Computed values

Q: What does PET-OMat-S (machine-learned potential) give for hexagonal RhCo7 (P-6m2)?
A: The volume is 11.3 Å³ per atom.

Task: estimate the r²SCAN result for orthorhombic ordered In0.2Ga0.8Sb (Imm2).
Answer: volume 30.0 Å³ per atom

Experimentally, CH4N2S (Pnma) at ambient pressure has a volume of 11.27 Å³/atom (diffraction).
Task: estimate the PET-OMat-S+D3(BJ) (machine-learned potential) result for thiourea phase V (CH4N2S) (at 4 GPa).
Answer: volume 8.6 Å³ per atom

Q: What does r²SCAN give for trigonal SrMg2Te3 (P-3m1)?
A: The volume is 29.8 Å³ per atom.

Q: What does HISS give for tetragonal K5AgO2Po (P4/mmm)?
A: The volume is 30.5 Å³ per atom.

Task: estimate the r²SCAN result for rhombohedral La2VNiO6 (R-3) (-1% biaxial strain in the (0001) plane) (remark: not the ground state).
Answer: volume 11.7 Å³ per atom

Q: What does SevenNet-l3i5 (machine-learned potential) give for Dy2CuGa (P4/mmm) (-2.25% uniaxial strain along [001]) (remark: not the ground state)?
A: The volume is 21.7 Å³ per atom.

Q: What does r²SCAN give for rhombohedral Na2Li2SrP2 (R-3m)?
A: The volume is 20.8 Å³ per atom.

Q: What does PBEsol give for monoclinic Ag4Au5Zn (P2/m) (-0.5% uniaxial strain along [100])?
A: The volume is 16.5 Å³ per atom.

Q: What does CHGNet 0.3.0 (machine-learned potential) give for monoclinic ordered GaP0.6As0.4 (C2) (-1% biaxial strain in the (010) plane)?
A: The volume is 21.7 Å³ per atom.

Q: What does r²SCAN+D3(BJ) give for rhombohedral ordered Hf0.75Ti0.25Se2 (R-3m)?
A: The volume is 24.9 Å³ per atom.

When NbI5 (P-1) is measured, the volume is 37.95 Å³/atom (diffraction).
Task: estimate the PET-OMat-S+D3(BJ) (machine-learned potential) result for triclinic niobium pentaiodide (P-1).
Answer: volume 37.3 Å³ per atom

Q: What does PBEsol give for orthorhombic Yb2AgAuIn4 (Amm2) (-3% uniaxial strain along [010])?
A: The volume is 22.6 Å³ per atom.

Task: estimate the r²SCAN result for Fe2Pd3Pt2Ni (Pmm2).
Answer: volume 13.9 Å³ per atom

Task: estimate the PET-OMat-S (machine-learned potential) result for hexagonal Sc2N (P6_3mc).
Answer: volume 16.2 Å³ per atom

Q: What does PET-OMAD-S (machine-learned potential) give for monoclinic InGa5P2As4 (Pm) (-1.2% biaxial strain in the (001) plane)?
A: The volume is 22.3 Å³ per atom.